We ran GGA-PBE on Ni2Cr3Ge in #122 and found that its largest spin moment on one atom is 2.740 μB.
We ran GGA-PBE on Nb4BPSe2 in #164 (in the Nb4BPS2 lattice) and found that its density of states within about 0.2 eV of the Fermi level is 0.475 states/eV per atom.
When HfTi in R-3m is calculated with PW91 (remark: doubtful: it includes the strain energy of another functional's geometry), the energy relative to the C2 structure is 93.50 meV/atom.
When AlGaAs2 in #156 is calculated with r²SCAN, the hole mass (harmonic mean over directions) is 0.215 m_e.
We ran GGA-PBEsol on InCu2Co in #99 and found that its density is 9.476 g/cm³, its mean distance to the nearest neighbour is 2.518 Å, its lattice constant a is 3.030 Å, its lattice constant c is 5.743 Å and its mean distance from the In site to its 14 nearest neighbours is 2.806 Å.
When SnTiSe4 in #74 is calculated with GGA-PBEsol, the density of states within about 0.4 eV of the Fermi level is 0.393 states/eV per atom.
We ran GGA-PBEsol on GaInCu2Se4 in #82 and found that its lattice constant a is 5.674 Å, its lattice constant c is 11.38 Å, its density is 5.689 g/cm³, its mean distance to the nearest neighbour is 2.426 Å, its shortest distance from Se to its first shell of neighbours is 2.389 Å and its longest distance from Se to its first shell of neighbours is 2.604 Å.
In experiments on InP (F-43m), the volume is 25.27 Å³/atom (diffraction). We ran GGA-PBE on wurtzite InP in #186 and found that its volume is 26.5 Å³ per atom.
We ran PET-MAD-S 1.6 (machine-learned potential) on W2O3Te3 in #35 (remark: doubtful: it relaxed to a cell whose proportions differ from the given one's by over 8%) and found that its volume is 32.4 Å³ per atom.
When unstrained TiO2 (phase not stated) is measured, the static permittivity is 100 (typical value). When TiO2 in #227 ((001) biaxial strain, ε = +1.5%) is calculated with GGA-PBE, the static permittivity is 7.6.
When thortveitite-type Mn2P2O7 (under 3 GPa pressure) is calculated with GGA-PBE, the mean electron mass is 2.79 electron masses.
When Ga2PSb in P-4m2 is calculated with GGA-PBEsol (remark: without LO-TO splitting), the top optical phonon is 323 cm⁻¹.
We ran GGA-PBE on a sheet of WMoS2Te2 (+1% biaxial strain in its plane) and found that its mean distance to the nearest neighbour is 2.539 Å, its height between the outermost atoms is 3.812 Å, its shortest distance from W to its first shell of neighbours is 2.394 Å and its longest distance from W to its first shell of neighbours is 2.846 Å.
We ran GGA-PBE on AlTi4CN4 in #160 and found that its volume is 9.6 Å³ per atom.
We ran r²SCAN on Li3WCo4O8 in C2/m and found that its net moment is 0.06 μB per atom.
When a nanosheet of BiSbI6 is calculated with LAK, the ionization potential is 6.27 eV.
We ran PBE+D3(BJ) on BiSbSeTe2 in #160 (uniaxial strain ∥ [0001]: +2.4%, transverse dimensions constant) and found that its mean distance to the nearest neighbour is 3.024 Å, its shortest distance from Bi to its first shell of neighbours is 3.048 Å and its longest distance from Bi to its first shell of neighbours is 3.081 Å.
When NiCo2S4 in Fd-3m (-3% uniaxial strain along [001]) is calculated with GGA-PBEsol, the density of states within about 0.4 eV of the Fermi level is 0.514 states/eV per atom, the energy relative to the unstrained cell is 6.879 meV/atom and the uniaxial stress, positive in tension is -4.979 GPa.
We ran GGA-PBEsol on HgCd2MgTe4 in #8 (-2.4% uniaxial strain parallel to [001]) and found that its volume is 33.6 Å³ per atom.
When Si2GeO6 in #5 ((001) biaxial strain, ε = +2.4%) is calculated with GGA-PBEsol, the longest distance from Ge to its first shell of neighbours is 1.760 Å and the strain normal to the (001) plane is -0.898 %.
We ran Stillinger-Weber (force field) on HgS in P63mc (-1.5% biaxial strain in the (10-10) plane) and found that its energy relative to the unstrained cell is 3.680 meV/atom and its mean in-plane stress, positive in tension is -1.573 GPa.
We ran r²SCAN+D3(BJ) on MoTiS4 in #187 (+3% (0001) biaxial strain, out-of-plane dimension fixed) and found that its energy relative to the unstrained cell is 24.30 meV/atom and its mean in-plane stress, positive in tension is 6.884 GPa.
When AlPS4 in #112 ((001) biaxial strain, ε = +2%) is calculated with HSE06@PBE, the theoretical smallest direct gap is 3.845 eV.
Experimentally, RhNaO2 (R-3m) has a band gap of 1.8 eV (298 K, UV-vis diffuse reflectance). We ran GGA-PBE on O3-RhNaO2 and found that its theoretical smallest direct gap is 1.449 eV.